formula & space group & case & functional & remark & result & lab value \\
\hline
ordered Sn0.5Ge0.5S0.25Se0.75 & Pm & superlattice period 4 + 4 & LDA & - & hole mass (harmonic mean over directions) 0.240 m_e & - \\
AgInTe2 & I-42d & - & PBE & doubtful: the gap is so narrow that the bands may be inverted & hole mass (harmonic mean over directions) 0.075 m_e & - \\
ScAlB2N4 & P3m1 & 1 + 1 superlattice & PBE & - & hole mass (harmonic mean over directions) 0.800 m_e & - \\
ordered In0.5Al0.25Ga0.25P0.5As0.5 & Pm & superlattice period 1 + 1 & LDA & - & hole mass (harmonic mean over directions) 0.111 m_e & - \\
Cs2HgPbF6 & P4/mmm & 1 + 1 superlattice & PBEsol & - & hole mass (harmonic mean over directions) 0.456 m_e & - \\
CsSnClBr2 & Pmmm & - & PBEsol & - & hole mass (harmonic mean over directions) 0.352 m_e; highest zone-centre vibration of the computed cell 131.3 cm⁻¹ & - \\
Na2Zn3Te4 & P-43m & - & LDA & - & hole mass (harmonic mean over directions) 0.234 m_e & - \\
SnSSe & I212121 & - & LDA & doubtful & hole mass (harmonic mean over directions) 1.834 m_e & - \\
2H-WSe2 & - & - & PBEsol & - & hole mass (harmonic mean over directions) 0.823 m_e & WSe2 (2H (Bernal-stacked) bilayer, P63/mmc): hole mass = 0.38 m_e (few layers, 2 layers, scanning SET compressibility) \\
cubic perovskite MgRbF3 & Pm-3m & - & PBEsol & doubtful & hole mass (harmonic mean over directions) 2.598 m_e & - \\
MgZnPI & Pm & 1 + 1 superlattice & WC & doubtful & hole mass (harmonic mean over directions) 0.334 m_e & - \\
ordered KCl0.5I0.25Br0.25 & P2/m & superlattice period 3 + 3 & PBE & - & hole mass (harmonic mean over directions) 2.541 m_e & - \\
CsSnBrCl2 & P4/mmm & - & LAK & - & hole mass (harmonic mean over directions) 0.084 m_e & - \\
LiCuF2 & P63/mmc & - & PBEsol & doubtful & hole mass (harmonic mean over directions) 4.591 m_e & - \\
ZnAlPS & R3m & - & PBEsol & - & hole mass (harmonic mean over directions) 0.357 m_e & - \\
NaBiTe2 & I41/amd & - & PBEsol & doubtful & hole mass (harmonic mean over directions) 0.665 m_e & - \\